Simulation summary

Zn₅MgS₆ (zinc magnesium sulfide) (C2/m, #12) by DFT-r2SCAN -> ⟨d_NN⟩ (Zn site, 6-fold coordination) 2.540 angstrom
RhNiAs (F-43m) by DFT-PBEsol -> total EPC strength λ 0.310, electronic mean free path at T = 300 K 10.29 nm
CuAg₂C₃N₃SeS₂ (Cm, #8) by DFT-PBEsol -> cell volume per atom 20.7 Å³/atom
WS (tungsten sulfide) (P6̄m2, #187) by HSE12 -> near-Fermi-level density of states (DOS, window half-width ≈ 0.2 eV) 0.617 states/eV per atom, Fermi velocity averaged over the Fermi surface 7.797 10⁵ m/s
GeS₂ (P4₁2₁2, #92) by DFT-PBEsol -> ε(0) 10.6
TiGeN₂O (Cc, #9) by PBEsol+DMFT -> largest long-lived d-shell local moment in the paramagnetic state 0.000 Bohr magnetons, largest equal-time local magnetic moment of any d shell 1.276 Bohr magnetons
Y₄ScAlN₆ (yttrium scandium aluminum nitride) (C2/m, #12) by DFT-PBEsol -> isotropic shear modulus μ (Hill approximation) 113.6 GPa, E_VRH 281.2 GPa, maximum zone-centre vibrational frequency of the computational cell 605.8 cm-1, isotropic Poisson ratio (VRH) 0.237, longitudinal wave speed c_L in a polycrystal 7.768 km/s, transverse sound velocity v_t of the polycrystalline aggregate 4.557 km/s
MgLaSn intermetallic (P6₃/mmc, #194) by DFT-r2SCAN -> lattice parameter a 4.979 angstrom, unit-cell parameter c 7.793 angstrom, volumetric mass density 5.596 g cm⁻³, average nearest-neighbor distance 3.074 angstrom
VSiW (I4mm) by DFT-HSE06 -> near-Fermi-level density of states (DOS, window half-width ≈ 0.2 eV) 0.649 states/eV per atom, Fermi velocity averaged over the Fermi surface 4.895 10⁵ m/s, isotropic shear modulus μ (Hill approximation) 101.7 GPa, E_VRH 268.1 GPa, stiffness matrix element C11 351.9 GPa, stiffness matrix element C12 166.1 GPa
Sc₂In₂AlN₅ (scandium indium aluminum nitride) (R3̄m, #166), at p = 3 GPa by DFT-r2SCAN -> lowest zone-centre optic mode frequency (negative when imaginary) 99.18 cm-1, average lattice thermal conductivity at 300 K 9.413 W/mK, κ_ph(300 K) perpendicular to the c axis 10.57 W/mK, c-axis κ_lat at 300 K 7.102 W/mK, direction-averaged lattice contribution to the thermal conductivity at 300 K with every element isotopically pure 9.422 W/mK
GaY₂BP₄ (Pm, #6) by rev-vdW-DF2 -> calculated E_g 0.00 eV
Pb₂MgSSe₂ (Imm2, #44), under uniaxial strain of +1.5% in the [100] direction by DFT (LDA) -> cell volume per atom 24.2 Å³/atom
Zr₃S₂Se₄ (P3̄m1, #164), +1% (0001) biaxial strain by HISS -> calculated direct band gap 1.919 eV
VCrB (vanadium chromium boride) (Ima2, #46) by PET-OMat-S (machine-learned potential) -> maximum zone-centre vibrational frequency of the computational cell 619.9 cm-1
2H-WSe2 (P63/mmc), at 1.5 GPa by vdW-DF -> calculated direct band gap 1.371 eV [expt.: WSe2 (P63/mmc) at ambient pressure: smallest direct gap = 1.62 eV (300 K, piezoreflectance)]
TiW₅ intermetallic (P3̄m1, #164) by SG4 -> ΔH_f -0.08 eV atom⁻¹
BeGeN₂ (I4̄2d, #122), +1.6% (001) biaxial strain by DFT (LDA) -> calculated direct band gap 2.989 eV [expt.: unstrained BeGeN2 (Pmc21): band gap = 4.9 eV (powder, diffuse reflectance)]
Cd₂HgZn₃S₆ (cadmium mercury zinc sulfide) (P3m1, #156) by revPBE0 -> calculated E_g 2.65 eV
PtAg₃ intermetallic (Pm3̄m, #221), at p = 4 GPa by DFT-r2SCAN -> Fermi velocity averaged over the Fermi surface 9.432 10⁵ m/s
Fr2MoOI5 (I4mm), -4.5% uniaxial strain along [110] by r2SCANh (remark: not the ground state) -> highest spin moment of any atom 0.473 Bohr magnetons, total energy per atom referenced to zero strain 2.542 meV atom⁻¹, axial stress under uniaxial loading (tensile positive) -0.390 GPa
Rb₃MoO₃F₃ (R3, #146) by DFT-r2SCAN -> cell volume per atom 19.0 Å³/atom
Ga₄P₂AsSb (I4̄, #82) by DFT-r2SCAN -> bulk modulus B 73 GPa
MgInAlS₄ (magnesium indium aluminum sulfide) (I4̄, #82) by PET-OMAD-S (machine-learned potential) -> ΔH_f -1.01 eV atom⁻¹
TaC (tantalum carbide) (P6̄2m, #189) by PET-OMat-S (machine-learned potential) -> lowest zone-centre optic mode frequency (negative when imaginary) 113.7 cm-1
La₂In₂TeSe₃ (Pm, #6) by optPBE-vdW -> cell volume per atom 28.5 Å³/atom
Si₁₁C (P3m1, #156) by optB88-vdW -> cell volume per atom 18.8 Å³/atom
MgZrO3 (R-3c) by DFT (LDA) (remark: doubtful: it includes the strain energy of another functional's geometry) -> ΔH_f -3.41 eV atom⁻¹
TiRu₄ intermetallic (I4/m, #87) by HSEsol -> near-Fermi-level density of states (DOS, window half-width ≈ 0.2 eV) 0.878 states/eV per atom
Si₂CGe (Pmm2, #25) by optPBE-vdW -> cell volume per atom 16.0 Å³/atom
LiInSnTe₃Se (P1, #1) by PBE0-1/3 -> calculated direct band gap 3.119 eV, isotropic shear modulus μ (Hill approximation) 12.71 GPa, E_VRH 31.55 GPa, isotropic Poisson ratio (VRH) 0.241, longitudinal wave speed c_L in a polycrystal 2.725 km/s, transverse sound velocity v_t of the polycrystalline aggregate 1.592 km/s
ZrAuGa intermetallic (F4̄3m, #216) by DFT-HSE06 (remark: doubtful: it includes the strain energy of another functional's geometry) -> ΔH_f -0.63 eV atom⁻¹
CaPd₂Sn intermetallic (R3̄m, #166) by MVS -> calculated E_g 0.00 eV